Computed values

crystal  symmetry  case  experimental value  method  remark  result
LiBa3Zr5Ta3O21  Cmc21  (110) surface  -  r2SCAN  -  VBM depth below vacuum 6.70 eV
D022 TaAl₃  -  -  volume 15.75 Å³/atom (293 K, diffraction)  r2SCAN  -  mean atomic volume 15.6 Å³/atom
BaPtGe3  I4mm  -  -  r2SCAN  -  shear modulus G 46 GPa; Young's modulus 116 GPa
triclinic cerium hafnium oxide CeHf₃O₈  #1  -  -  r²SCAN, quasi-harmonic to first order  -  α_V/3 at 300 K (r2SCAN) 7.5 ×10⁻⁶ K⁻¹; mean α_L (r²SCAN, 300–1000 K) 8.7 ×10⁻⁶ K⁻¹; average Grüneisen parameter at 300 K (r2SCAN) 1.67; constant-volume thermal pressure coefficient at 300 K from the r2SCAN functional 4.55 MPa/K; r2SCAN a-axis CTE at 300 K 6.3 ×10⁻⁶ K⁻¹; axial thermal expansivity along b at T = 300 K from r²SCAN 7.3 ×10⁻⁶ K⁻¹
orthorhombic tin sulfide SnS  #36  -  SnS (alpha-SnS, orthorhombic Pnma): band gap 1.05 eV  HSE06  -  computed energy band gap 1.40 eV
monoclinic Cr1 O8 S2 Tl1  #12  -  -  a symmetry test for piezoelectricity  -  maximum thickness-extensional electromechanical coupling k_t² 0.0 %; d_33,max 0.0 pC/N; abs(d_33) 0.0 pC/N; piezoelectric coefficient e_33 along the direction of its maximum 0.00 C/m²; largest thin-film transverse piezoelectric coefficient e31,f 0.00 C/m²; maximum longitudinal piezoelectric voltage coefficient 0.0 mV m/N
DyPdZn  P-62m  (10-10) surface  -  r2SCAN  -  surface energy per unit area 1.32 J/m^2
BiScO4  I41md  -  -  an independent-particle absorption spectrum (r²SCAN, shifted to HSE06's gap)  -  computed offset of the absorption edge above E_g 0.76 eV
hexagonal B2 K3 O12 Ta3  #189  -  -  r2SCAN  -  B_0 166 GPa
Zn(C2H5N5)(CO3)  Pna21  -  -  r²SCAN+rVV10  -  mass per unit volume 1.86 g/cm³; energy above the convex hull of competing phases 99 meV atom⁻¹; atomization energy per atom 4.61 eV atom⁻¹
orthorhombic molybdenum boride Mo₅B₆  #65  -  -  r²SCAN with the coupling to phonons  -  r2SCAN electronic specific heat coefficient γ, including any spin-orbit correction 17.70 mJ/(mol K²)
orthorhombic intermetallic CaPdIn₂  #63  (112)-oriented surface  -  r2SCAN  -  electron work function 3.88 eV
triclinic potassium thorium oxide K₄ThO₄  #2  -  -  r2SCAN  -  shear modulus G 10 GPa; Young's modulus 26 GPa
rhombohedral F1 N1 Th1  #166  -  band gap 3.0 eV (approximate experimental value)  G0W0 with spin-orbit coupling  -  computed energy band gap 3.80 eV
tetragonal Ag1 As2 In3 S2  #115  -  -  r²SCAN+rVV10  -  phonon thermal conductivity κ_ph in the direction where it is highest, from the Boltzmann equation with r2SCAN at 300 K 2.27 W m-1 K-1
monoclinic copper tin telluride Cu₅Sn₂Te₇  #5  -  -  r²SCAN+rVV10  -  computed energy band gap 0.00 eV
orthorhombic intermetallic Zr₃Rh₃In  #63  -  -  r²SCAN with the coupling to phonons  -  γ (r2SCAN) 11.64 mJ/(mol K²)
orthorhombic hafnium tin oxide Hf₃SnO₈  #71  -  -  HSE06  -  computed energy band gap 4.52 eV
trigonal zirconium tin oxide Zr₂SnO₆  #162  -  -  r2SCAN  -  formation energy -2.94 eV atom⁻¹
rhombohedral B2 O6 Sc1 Sm1  #148  -  -  HSE06  -  mass per unit volume 4.60 g/cm³; energy above the convex hull of competing phases 17 meV atom⁻¹
chalcopyrite CuAlTe₂  -  -  -  HSEsol  -  static dielectric constant κ 9.3
tetragonal calcium cadmium fluoride CaCdF₄  #141  -  -  r²SCAN+rVV10  without LO-TO splitting  highest optical phonon frequency at Γ 407 cm^-1
trigonal strontium tantalum oxide Sr₅Ta₄O₁₅  #164  -  band gap 4.75 eV (hexagonal, powder)  HSE06  -  computed E_g^dir 4.51 eV; computed E_g (with SOC) 4.39 eV
cubic intermetallic UMn  #227  (210)-oriented surface  -  PBEsol  -  surface energy per unit area 2.42 J/m^2